Simulation summary

According to PET-MAD-S 1.6 (machine-learned potential), IrTaSi (space group F-43m, cubic) has a formation energy of -0.80 eV per atom. According to PBEsol, AlTl3In3As7 (space group R3m, rhombohedral) has a formation energy of -0.06 eV per atom. At the LDA level, Bi3AsSe6 (space group R3m, rhombohedral) shows a formation energy of -0.25 eV per atom. According to r2SCAN, Ga2PdRh3 (space group P-3m1, trigonal) has a formation energy of -0.49 eV per atom. According to MS2, GaPbTlCl6 (space group P3, trigonal) has a formation energy of -1.13 eV per atom. At the PBEsol level, Cd4PdSr (space group F-43m, cubic) shows a formation energy of -0.22 eV per atom. According to GAM, V2BaO6 (space group C2/m, monoclinic) has a formation energy of -2.23 eV per atom. When V2BaO6 (C222) is measured, the formation enthalpy is -2.63 eV/atom (298 K, thermochemical tables). According to rev-vdW-DF2, Ga5InBSb7 (space group R3m, rhombohedral) (remark: doubtful: it includes the strain energy of another functional's geometry) has a formation energy of 0.05 eV per atom.